Computed values

Formula & Symmetry & Functional & Result & experimental value \\
\hline
monoclinic Ba(OH)$_2$ & Cc & DFT-r2SCAN & magnetic moment per atom 0.00 μ_B/atom & - \\
ZnTe & C2/c & DFT-PBE & mean atomic volume 26.7 Å³ per atom & ZnTe (F-43m): volume = 28.22 Å³/atom (diffraction) \\